Computed values

Compound	Space group	System	experiment	Functional	Electron work function [eV]
hcp Li	P63/mmc	(0001) surface, 12.7 Å film	Li (Im-3m): work function = 2.93 eV	rSCAN	3.4
monoclinic TiGeSi(010)	P21/c, monoclinic	4.9 Å thick film	-	DFT (PBE)	3.8
fcc palladium(111)	-	4.5 Å thick film	work function = 5.67 eV ((111) face, from a review of measurements)	DFT (PBEsol)	5.4
CaAlSi	-	thin (11-20)-oriented layer, film thickness ~10 Å, plane indexed on the ordered lattice	-	DFT (PBEsol)	4.2
monoclinic HfTaSe4	C2/m, monoclinic	ultrathin sheet, 4-layer-thick film	-	PBE+D3(BJ)	4.8
monoclinic ordered PtGe0.5Si0.5(010)	P21/m, monoclinic	7.3 Å thick film	-	RPBE	4.6
hexagonal close-packed elemental sodium(0001)	-	12.4 Å thick film	Na (bcc, Im-3m): work function = 2.75 eV	DFT (PBEsol)	3.0
face-centered cubic copper(111)	-	16.8 Å thick film	work function = 4.94 eV (single crystal, (111) face, clean surface)	PW91	4.8
tetragonal LaCu2Si2(100)	I4/mmm, tetragonal	8.3 Å thick film	-	r2SCAN meta-GGA	3.9
orthorhombic Li2Mg(100)	Cmcm, orthorhombic	7.3 Å thick film	-	DFT (PBE)	3.3
orthorhombic Ta2Mo(001)	Fmmm, orthorhombic	6.8 Å thick film	-	PW91	4.7
tetragonal Mg2SnSiN4(100)	I-4, tetragonal	11.8 Å thick film	-	r2SCAN meta-GGA	5.5
rhombohedral ordered InP0.5Sb0.5(11-20)	R-3m, rhombohedral	4.0 Å thick film	-	DFT (PBE)	4.7
tetragonal Fe4Co(110)	I4/m, tetragonal	4.5 Å thick film	-	BLYP	3.3
Mo	-	(110) film, about 9 Å thick, with Fe for the outermost Mo	-	r2SCAN meta-GGA	4.3
tetragonal titanium diantimonide(101)	I4/mcm, tetragonal	8.8 Å thick film	-	r2SCAN meta-GGA	4.2
3R-tantalum disulphide	R3m, rhombohedral	ultrathin sheet, 3-layer-thick film	TaS2 (P63/mmc): work function = 5.6 eV	DFT-LDA	6.2
ditantalum silicide	-	thin (101)-oriented layer, slab thickness of about 10 Å	-	r2SCAN meta-GGA	4.0
rhombohedral elemental antimony(0001)	-	14.7 Å thick film	Sb (rhombohedral, R-3m): work function = 4.6 eV	DFT-LDA	4.4
TaW	-	thin (100)-oriented layer, thickness of about 10 Å, with substitution of the outermost Ta by Nb	-	DFT-LDA	4.2
BiSbSe2Te	-	I substituting for Se (next to 1 Bi and 2 Sb) in a sheet, 1 in 8	-	PBE+D3	4.6
monoclinic MoReS4	Pm, monoclinic	ultrathin sheet, 2-layer-thick film	-	PBE+D3(BJ)	4.4
HfVGe	-	(001) film, about 7 Å thick (on the ordered crystal's own axes), with Pb for the outermost Ge	-	MS2	3.7
monoclinic CoV2Se4(010)	C2/m, monoclinic	6.7 Å thick film	-	DFT-LDA	5.0